HSE06 hybrid DFT run on MoSSe [No. 187], +0.8% biaxial strain in the (0001) plane finished: theoretical largest spacing between adjacent energy levels near the Fermi level = 1.005 eV, theoretical HOMO-LUMO energy gap ΔEHL = 1.005 eV; vs observed: MoSSe (P3m1): optical gap = 1.78 eV (film, 1 layer, 0 K, photoluminescence of the neutral exciton)
DFT (PBE) run on LiBC5, (010) film, about 12 Å thick ({10-10} on the underlying hexagonal axes), with Si for the outermost C finished: mean NN distance = 1.596 Å, thickness t measured between outermost atomic centres = 12.02 Å, distance from a substituent to the closest unsubstituted atom of the slab = 1.712 Å
DFT (PBEsol) run on Ti3VMn4B4 [No. 38] finished: mean separation ⟨d⟩ between titanium and its 15 closest neighbors = 2.581 Å
DFT (PBE) run on B27 titanium monosilicide, (100) surface, 9.7 Å thick film (remark: doubtful: it includes the strain energy of another functional's geometry) finished: E_surf = 2.37 J m⁻²
WC run on HfZr2TiO8 [C222], N substituting for O (next to 1 Hf and 2 Zr), 12.5% N finished: theoretical largest spacing between adjacent energy levels near the Fermi level = 1.605 eV, theoretical HOMO-LUMO energy gap ΔEHL = 0.196 eV
DFT (PBEsol) run on SiTiN2 [No. 166], (11-20) surface, 5.6 Å thick film finished: electronic density of states near the Fermi level (within about 0.2 eV) = 0.630 states/eV per atom
DFT (PBEsol) run on silicon ditelluride [No. 122] finished: lattice parameter a = 6.265 Å, cell parameter along the c axis = 9.826 Å, crystallographic density Dx = 4.879 g/cm^3, mean NN distance = 2.523 Å, shortest nearest-neighbor distance = 2.523 Å; vs observed: SiTe2 (phase not stated): density = 4.39 g/cm³
DFT-LDA run on WMo [Imma], (001) surface, 8.9 Å film finished: work function = 4.98 eV
HSEsol run on ScIn2AlN4, (010) surface slab, approximately 8 Å thick, indexed in the ordered unit cell, with Sb on the outermost N sites finished: E_vac − E_VBM = 5.88 eV
PW91 run on Co [Fm-3m] finished: net magnetization = 1.67 μ_B/atom; vs observed: saturation moment per atom = 1.7 μB (close-packed cubic)
r2SCAN meta-GGA run on ZrTa2C3 [Pmmn], (010) surface, 6.8 Å film finished: electronic density of states near the Fermi level (within about 0.2 eV) = 0.242 states/eV per atom
DFT (PBE) run on Hf2CN [No. 123] finished: V/N = 12.1 Å³/atom
DFT (PBEsol) run on NiZnS4 [No. 14] finished: ΔHf = -0.38 eV/atom
MACE-MPA-0 (machine-learned potential) run on NbW2S6 [No. 8] (remark: doubtful: it includes the strain energy of another functional's geometry) finished: ΔHf = -0.86 eV/atom
PET-OMAD-S (machine-learned potential) run on SnGe2Te3 [No. 8], In-on-Sn substitution, 1 in every 4 substituted finished: ΔE_sub = 0.00 eV
DFT (PBEsol) run on fcc platinum, (110) surface, 20.8 Å thick film finished: work function = 5.35 eV; vs observed: work function = 5.4 eV ((110) face)
r2SCAN meta-GGA run on zirconium carbosulfide MAX phase, Cl-on-S substitution, 1 in every 8 substituted finished: lattice parameter a = 3.429 Å, cell parameter along the c axis = 12.24 Å, mean dopant–neighbour distance over the 6 closest atoms = 2.756 Å, per-atom volume change ΔV/V0 = 0.351 %
PET-OMat-S (machine-learned potential) run on Sc2AlN3 [No. 10], neutral antisite Al on the Sc sublattice (site 2 of 3), 24-atom cell, chemical potentials of the pure elements finished: energy of formation = 1.51 eV
DFT (PBEsol) run on CoNi4 [C2/m] finished: electronic density of states near the Fermi level (within about 0.2 eV) = 1.298 states/eV per atom, spin polarization near the Fermi level = -75.54 %, largest atomic spin magnetic moment = 1.693 μ_B
rVV10 run on Mo2Te3S [No. 8], two-dimensional (2D) nanosheet, 1-layer (remark: doubtful) finished: EA = 4.32 eV
DFT (PBEsol) run on TiSnSe [No. 156], Cl-on-Se substitution, 1 in every 9 substituted finished: electronic density of states near the Fermi level (within about 0.4 eV) = 0.639 states/eV per atom
HSE03 run on Si3Ge3N8 [Pm], Bi substituting for Ge (site 1 of 3), 1 in 6 (remark: doubtful: a missing or small moment may come from starting with too little spin, or none) finished: theoretical largest spacing between adjacent energy levels near the Fermi level = 1.812 eV, theoretical HOMO-LUMO energy gap ΔEHL = 0.000 eV, net spin magnetization integrated over the cell = 0.000 μ_B, largest atomic spin magnetic moment = 0.000 μ_B
SCAN run on wurtzite cadmium sulfide [No. 186], Br-on-S substitution, 1 in every 18 substituted (remark: doubtful: it includes the strain energy of another functional's geometry) finished: ΔE_sub = 1.01 eV
DFT (PBE) run on yttrium fluoride [No. 164], (10-10) surface, 10.2 Å thick film finished: EA = 1.68 eV